Computed values

[r²SCAN] Pt4Cu3 (P63/mmc): density = 16.60 g/cm³, cohesive energy = 5.07 eV/atom, states at Fermi level = 0.634 per eV per atom
[r²SCAN] RhNi₂Fe (P4/mmm, tetragonal), (1 1 1) surface plane: surface energy = 2.18 J/m²
[r2SCAN+rVV10] dihafnium sulfide (Hf₂S) (P6₃/mmc, hexagonal), (202̄3) surface plane: surface energy = 1.87 J/m²
[r²SCAN] Ir₅Si₄ (P2₁/m, monoclinic): energy of formation = -0.59 eV per atom
[r²SCAN] Sc5Sb3O12 (I-43m): theoretical band gap = 2.59 eV
[r2SCAN+U] Al₂CoCuO₆ (R3, rhombohedral), (011̄2) surface plane (remark: may be polar): surface energy = 1.54 J/m²
[r2SCAN+rVV10] Al₂CdSiP₄ (Pmn2₁, orthorhombic): volume = 20.7 Å³ per atom
[HSEsol] Ga₂CdSiN₄ (Pmn2₁, orthorhombic): volume = 11.3 Å³ per atom
[r2SCANh] VTaO₅ (P2₁/c, monoclinic): volume = 11.1 Å³ per atom [measured: VTaO5 (Pnma): volume 16.19 Å³/atom (diffraction)]
[r2SCAN, against HSE06's band edges] ErPr₃O₆ (R3̄, rhombohedral), hydrogen interstitial (remark: 4f levels left out): defect's donor level, below the conduction-band bottom = 2.10 eV, defect's deepest level, from the nearer band edge = 2.10 eV, defect's acceptor level, above the valence-band top = 3.33 eV, formation energy of interstitial H⁺ at the valence-band top, from H2 gas = -1.83 eV
[r²SCAN] Ti₂GeO₆ (I4₁/amd, tetragonal): energy of formation = -2.78 eV per atom
[r²SCAN] Mn4Fe3CuAs4 (P4/nmm): shear modulus = 50 GPa, Young's modulus = 127 GPa
[r²SCAN] orthorhombic Y2W3O12 (Pbcn), neutral W vacancy: change of the net moment by a vacancy = 2 μB
[HSE06+D3] Cu₂SrGeS₄ (I4̄2m, tetragonal): theoretical band gap = 1.75 eV [measured: Cu2SrGeS4 (trigonal): band gap 2.8 eV]
[r2SCAN+rVV10] ThTeSe (Pnma, orthorhombic): energy of formation = -1.82 eV per atom
[a fit to the RPA's screening (on r2SCAN's bands)] TaRbN₂ (Pna2₁, orthorhombic): inverse range of the screening = 1.24 Å⁻¹
[r²SCAN] Re₅GeB₂ (I4/mcm, tetragonal): density = 17.22 g/cm³, energy above competing phases = 247 meV/atom, cohesive energy = 6.71 eV/atom, states at Fermi level = 0.57 per eV per atom
[HSE] NiSbAsO₆ (P312, trigonal): net moment = 0.00 μB per atom
[r²SCAN] SnGe₂Si (Pna2₁, orthorhombic): energy of formation = 0.04 eV per atom
[r2SCAN+U] GaVO4 (P-1): net moment = 0.00 μB per atom
[r²SCAN] RbAu5 (P6/mmm): density = 13.47 g/cm³, energy above competing phases = -43 meV/atom, cohesive energy = 3.19 eV/atom, states at Fermi level = 0.22 per eV per atom
[HSE] Zr6GeTa2O18 (P21): theoretical band gap = 3.83 eV
[r2SCAN+rVV10] strontium gadolinium tantalate (Sr₂GdTaO₆) (P2₁/c, monoclinic): density = 7.12 g/cm³, energy above competing phases = -36 meV/atom, cohesive energy = 6.82 eV/atom
[B3LYP] BeCd7Si8As12P4 (P1): volume = 23.6 Å³ per atom